compound & space group & system & lab value & theory & remark & result \\
\hline
Sc5AsS4 & C2/m & (31-2) surface & - & DFT-r2SCAN & - & NH$_{3}$ adsorption energy ΔE$_{ads}$ in the molecular state from r2SCAN -0.91 eV \\
CaGe(PO4)2 & C2/c & - & - & r2SCAN+U, at the ground state's structure & - & estimated depth of the Ce³⁺ 5d level below the conduction band edge 0.83 eV \\
ZnC2O4 & P21/c & - & - & a hybrid's calculation of manganese's light (HSE06 ΔSCF on r2SCAN+U's structure, scaled to measurement) & - & E$_{em}$(Mn²⁺) 1.462 eV \\
Ti$_{2}$Mo$_{3}$Si$_{3}$ & I4/m & (211)-oriented surface & - & DFT-r2SCAN & - & electron work function 4.3 eV \\
CsCl-type GdCd & Pm-3m & (110) surface & - & DFT-r2SCAN & - & surface formation energy 1.0 J/m² \\
HfTiInC & P$\bar{3}$m1 & - & - & DFT-r2SCAN & - & K$_{0}$ 137 GPa \\
SrNi2Ga2 & Fddd & - & - & DFT-r2SCAN & - & mean atomic volume 19 A^3/atom \\
BaZr(AsO4)2 & C2/m & (201) surface & - & DFT-r2SCAN & - & surface formation energy 0.6 J/m² \\
LiPd$_{6}$As & P4/mmm & - & - & DFT-r2SCAN & - & volumetric mass density 10.18 g/cm³; energy above the convex hull of competing phases 134 meV per atom; cohesive energy E$_{c}$ 3.85 eV atom⁻¹; density of states at the Fermi level 0.83 per eV per atom \\
Pd & Fm$\bar{3}$m & without spin polarization & Pd (Fm-3m): volume 14.71 Å³/atom (diffraction) & DFT-r2SCAN & - & mean atomic volume 15 A^3/atom \\
Ta$_{4}$GaC$_{2}$ & Cmcm & interstitial He & - & DFT-PBEsol & - & single-atom helium binding energy in the host -4.07 eV; effective volume of one added helium atom 7.2 Å³; change in total magnetic moment of the cell on adding one He atom 0.00 μ_B \\
MgCu8 & I4/mmm & - & - & DFT-r2SCAN & - & mean atomic volume 12 A^3/atom \\
tetragonal CeC2 & I4/mmm & - & formation enthalpy -97.1 kJ/mol (tetragonal, 298 K) & DFT-r2SCAN & - & E$_{f}$ -0.3 eV atom⁻¹ \\
1T-TiSe$_{2}$ & - & - & volume 21.60 Å³/atom (diffraction) & rev-vdW-DF2 & - & mean atomic volume 21 A^3/atom \\
rock-salt InN & Fm-3m & - & InN (P63mc): band gap 0.7 eV (approximate), density 6.81 g/cm³ (298 K) & DFT-HSE06 & - & calculated minimum vertical gap between the valence and conduction bands 1.95 eV; volumetric mass density 8.58 g/cm³; energy above the convex hull of competing phases 281 meV per atom \\
IrCu$_{3}$ & Pm$\bar{3}$m & - & - & DFT-r2SCAN & - & K$_{0}$ 212 GPa \\
La16MgPd15Sb32 & I-42m & - & - & r2SCAN+rVV10 & - & mean atomic volume 26 A^3/atom \\
Sc$_{5}$S$_{3}$ & Pnma & - & - & DFT-r2SCAN & - & E$_{f}$ -1.4 eV atom⁻¹ \\
Sc$_{2}$Mg$_{5}$In & Amm2 & (001)-oriented surface & - & DFT-r2SCAN & - & surface formation energy 0.9 J/m² \\
Ga$_{2}$Ti$_{5}$N$_{3}$ & R$\bar{3}$m & (01$\bar{1}$2)-oriented surface & - & the study of adsorption in HSE06 (starting from r2SCAN's structures) & - & E$_{ad}$ of H using HSE06 -0.61 eV; ΔE$_{ads}$(OH) at the HSE06 level -1.386 eV; HSE06 adsorption energy of H relative to that of OH 0.77 eV \\
TiNb$_{3}$O$_{6}$ & R$\bar{3}$ & - & - & DFT-r2SCAN & - & elongation of the equilibrium morphology 1.48; ECS flatness 1; proportion of the equilibrium particle surface occupied by the dominant facet type 99 %; average surface energy γ$_{avg}$ of the Wulff particle 0.92 J/m²; E$_{f}$ of a 5 nm nanoparticle -2.687 eV atom⁻¹ \\
GaSn$_{2}$Bi & R3m & (10$\bar{1}$4)-oriented surface & - & r2SCAN+rVV10 & - & surface formation energy 0.7 J/m² \\
Dy$_{2}$HfO$_{5}$ & Cmcm & - & - & DFT-HSE06 & 4f levels left out & calculated band gap 5.7 eV \\
CsCa(CO3)F & P-62m & - & volume 16.19 Å³/atom (293 K, diffraction) & DFT-r2SCAN & - & mean atomic volume 16 A^3/atom \\
WPt8 & I4/mmm & (110) surface & - & DFT-r2SCAN & - & H$_{2}$S adsorption energy ΔE$_{ads}$ in the molecular state from r2SCAN -0.84 eV \\
zircon-type HfSiO$_{4}$ & - & (110)-oriented surface & - & r2SCAN+rVV10 & - & surface formation energy 1.7 J/m² \\
BaCuO$_{2}$ & Cmcm & - & - & DFT-r2SCAN & - & calculated minimum vertical gap between the valence and conduction bands 1.01 eV; calculated band gap in the presence of spin-orbit coupling 0.97 eV \\
HoZrCo$_{4}$ & F$\bar{4}$3m & - & - & DFT-r2SCAN & - & volumetric mass density 9.46 g/cm³; energy above the convex hull of competing phases 41 meV per atom; density of states at the Fermi level 0.64 per eV per atom \\
BaGe$_{4}$O$_{9}$ & P321 & - & - & an optimally tuned hybrid (PBE-based, with a spin-orbit correction) & - & calculated lowest direct band gap minus fundamental band gap from the optimally tuned hybrid 0.00 eV \\
gamma-MoC & P-6m2 & - & - & r2SCAN+rVV10 & - & elongation of the equilibrium morphology 1.17; ECS flatness 1; proportion of the equilibrium particle surface occupied by the dominant facet type 32 %; average surface energy γ$_{avg}$ of the Wulff particle 3.90 J/m²; E$_{f}$ of a 5 nm nanoparticle 0.126 eV atom⁻¹; sphericity (Wulff construction) 0.96 \\
ThCr$_{2}$Si$_{2}$C & P4/mmm & (102)-oriented surface & - & r2SCAN+rVV10 & - & electron work function 3.9 eV \\
Cr$_{2}$TiO$_{5}$ & Cmcm & - & - & DFT-HSE06 & - & net magnetic moment μ 0.0 μB per atom \\